Simulation summary

ordered AuAl₀.₇₅Ga₁.₂₅ (P-43m) / PBEsol / average DOS within approximately ±0.4 eV of the Fermi level 0.301 states/eV per atom / ω_max(Γ) of the simulation cell 259.8 cm^-1 / ΔH_mix relative to AuGa₂ (Fm-3m) and AuAl₂ (Fm-3m) 5.386 meV atom⁻¹
rock-salt ScSe (Fm-3m), +1.5% uniaxial strain along [110] / SevenNet-l3i5 (machine-learned potential) / average volume per atom 20.6 Å³ per atom [experiment: unstrained ScSe (Fm-3m): volume 20.09 Å³/atom (diffraction)]
ordered GaP₀.₇₅As₀.₂₅ (R3m) / GFN1-xTB (tight binding) / average volume per atom 22.8 Å³ per atom
zinc blende AlP (F-43m), +1.5% (001) biaxial strain / TPSS (remark: doubtful: the result may have an error that comes from the set-up or the analysis) / electron effective mass m* 0.34 mₑ
B1 PbS, +1.5% (111) biaxial strain / PW91 / average volume per atom 27.3 Å³ per atom [experiment: unstrained PbS (Fm-3m): volume 26.15 Å³/atom (diffraction)]
Ti₂CAs (R-3m) / MACE-MPA-0 (machine-learned potential) / elastic tensor component C44 94.31 GPa / isotropic Poisson ratio (VRH) 0.291 / aggregate compressional wave velocity V_P 6.915 km s⁻¹ / shear sound speed (polycrystalline) 3.756 km s⁻¹ / Debye characteristic temperature from elastic data 526.8 K
pyrite FeS2 (Pa-3) / PBEsol / isotropic Poisson ratio (VRH) 0.175 / aggregate compressional wave velocity V_P 8.554 km s⁻¹ / shear sound speed (polycrystalline) 5.369 km s⁻¹ / Debye characteristic temperature from elastic data 756.2 K [experiment: Poisson's ratio 0.15 (pyrite), longitudinal speed of sound 8000 m/s (pyrite, average velocity for the mineral), transverse speed of sound 5.18 km/s (pyrite, isotropic polycrystalline average), Debye temperature 645 K (pyrite, calorimetric)]
6H-SiC, +0.8% (11-20) biaxial strain / PBEsol / lattice parameter a 3.097 Å / cell parameter along the c axis 15.24 Å / crystallographic density D_x 3.174 g/cm^3 / mean nearest-neighbour (NN) spacing 1.891 Å / shortest Si nearest-neighbour distance 1.890 Å / longest Si bond length in the first coordination shell 1.907 Å [experiment: unstrained SiC (6-layer polytype, P63mc): a = 3.086, c = 15.117 Å (300 K, listed as wurtzite, but c matches 6H); unstrained SiC (6H, P63mc): density 3.211 g/cm³ (theoretical full density)]
zinc blende ZnO / LDA / theoretical E_gap 0.77 eV [experiment: band gap 3.27 eV (zinc blende)]
LiHF₂ (R-3m) / PET-OMAD-S (machine-learned potential) / arithmetic mean of the Voigt and Reuss shear moduli 21.64 GPa / VRH-averaged elastic modulus E 56.76 GPa / elastic tensor component C11 70.13 GPa / elastic tensor component C12 20.45 GPa / elastic tensor component C13 30.01 GPa / elastic tensor component C33 205.4 GPa
MgSnO₂ (P-4m2), same cell size and shape as MgZnO₂ / PBEsol / average DOS within approximately ±0.2 eV of the Fermi level 0.139 states/eV per atom
WTiCSi (Pmm2) / PBE (remark: doubtful: it includes the strain energy of another functional's geometry) / E_f -0.16 eV/atom
BeTe (F-43m), under uniaxial strain of -1% in the [111] direction / GFN1-xTB (tight binding) / average volume per atom 21.3 Å³ per atom
CaMg₂Bi₂ (P-3m1) / PBEsol / average volume per atom 29.5 Å³ per atom [experiment: volume 29.76 Å³/atom (diffraction)]
hexagonal WC (P-6m2), at 2.5 GPa / r²SCAN / lowest optical phonon frequency at Γ (imaginary shown as negative) 577.2 cm^-1 / ab-plane electron-phonon resistivity at 300 K 12.49 μΩ·cm / c-axis resistivity due to electron-phonon scattering at 300 K 12.24 μΩ·cm / λ_ep 0.157 / mean free path l_e of conduction electrons at 300 K 25.68 nm [experiment: WC (P-6m2) at ambient pressure: resistivity 19 μΩ cm, resistivity 19.2 μΩ cm (printed as conductivity)]
beta-HgS (F-43m), at 2 GPa / PBEsol / arithmetic mean of the Voigt and Reuss shear moduli 14.11 GPa / VRH-averaged elastic modulus E 39.66 GPa / elastic tensor component C11 79.44 GPa / elastic tensor component C12 65.16 GPa / elastic tensor component C44 22.20 GPa / isotropic Poisson ratio (VRH) 0.406 [experiment: HgS (cubic, F-43m) at ambient pressure: C12 62.2 GPa, C44 26.4 GPa; HgS (β, F-43m) at ambient pressure: C11 81.3 GPa (300 K)]